Computed values

nickel cobalt sulfide NiCo2S4 (Fd-3m), under uniaxial strain of +3% in the [001] direction, other dimensions fixed | PBEsol | mean distance to the nearest neighbour 2.184 Å | shortest distance from Co to its first shell of neighbours 2.230 Å | longest distance from Co to its first shell of neighbours 2.252 Å
intermetallic TaWNb (P3m1) | PBEsol (remark: doubtful: it includes the strain energy of another functional's geometry) | formation energy 0.3 eV per atom
intermetallic TiWCo4 (R-3m) | PBEsol | net magnetic moment 0.2 μB per atom
Pb3SnSeTe3 (P4/mmm) | GFN1-xTB (tight binding) | lowest optical phonon at the zone centre (negative if imaginary) -64.03 cm⁻¹
B1 AgCl | vdW-DF | volume 24 Å³ per atom [observed: volume 21.33 Å³/atom (diffraction)]
CuInPI (I2_12_12_1), under biaxial strain of +3% in the (100) plane, other dimensions fixed | LDA | energy relative to the unstrained cell 15.06 meV/atom | mean in-plane stress, positive in tension 2.886 GPa
sodium lutetium selenide NaLuSe2 (R-3m) | r2SCAN | volume 25 Å³ per atom
gamma′-Cu3Al | PBEsol | volume 12 Å³ per atom
beta-LiAl (Fd-3m) | MS2 | theoretical band gap 0.0 eV [observed: band gap 0 eV (NaTl type, metallic, no gap)]
cesium mercury bismuth chloride Cs2HgBiCl6 (P4/mmm) | MACE-MPA-0 (machine-learned potential) | volume 36 Å³ per atom
NiAs-type NiTe (P6_3/mmc), -1.5% (0001) biaxial strain | PBEsol | strain normal to the (0001) plane 1.502 %
niobium telluride NbTe2, ultrathin sheet | MS2 | lowest optical phonon at the zone centre (negative if imaginary) 105.7 cm⁻¹
half-Heusler YNiBi, -1.5% (001) biaxial strain | PBEsol | volume 21 Å³ per atom
K2SeBr6 (Fm-3m), +2% strain applied along the [110] axis | LDA | energy relative to the unstrained cell 0.789 meV/atom | uniaxial stress, positive in tension 0.444 GPa
tantalum vanadium boride Ta5VB4 (P-3m1) | PBE | theoretical gap between filled and empty bands at the mesh's k-points, which can be wider than the band gap (0 if under 0.1 eV) 0.00 eV
strontium copper hafnium oxide SrCuHfO4 (I4mm), at 10 GPa | PBEsol | change in volume -5.679 %
ZrTiO4 (P-4m2), at 10 GPa | PBEsol | change in volume -4.770 %
lead hafnium tin oxide Pb2HfSnO6 (P4mm) | WC | theoretical band gap 2.3 eV
tin telluride SnTe (R-3m), at the lattice parameters of GeTe | LDA | shear modulus (Hill average) 32.64 GPa | Young's modulus (Hill average) 88.13 GPa | Poisson's ratio (Hill average) 0.350 | longitudinal speed of sound in a polycrystal 4.209 km/s | transverse speed of sound in a polycrystal 2.022 km/s | elastic Debye temperature 229.6 K [observed: unstrained SnTe (Fm-3m): shear modulus 19.7 GPa (ultrasonic pulse echo), Young's modulus 51.2 GPa (ultrasonic pulse echo), Poisson's ratio 0.3 (ultrasonic pulse echo), longitudinal speed of sound 3005 m/s, transverse speed of sound 1838 m/s, Debye temperature 184 K (from elastic constants, ultrasonic pulse echo)]
Y2Sc2GaN5 (R3m) | PBEsol | volume 12 Å³ per atom
ordered Sn0.5Si0.5O2 (Cc) | r2SCAN | shortest distance from Si to its first shell of neighbours 1.606 Å | longest distance from Si to its first shell of neighbours 1.640 Å
Ti4WC5 (R-3m) | LDA | density of states within about 0.2 eV of the Fermi level 0.256 states/eV per atom
lanthanum silicide La3Si2 (P4/mbm), -1.5% (110) biaxial strain | PBE | strain normal to the (110) plane 1.613 %
aluminum copper indium oxide AlCu2InO4 (P-3m1), -1.6% (0001) biaxial strain | mBJ | theoretical smallest direct gap 2.154 eV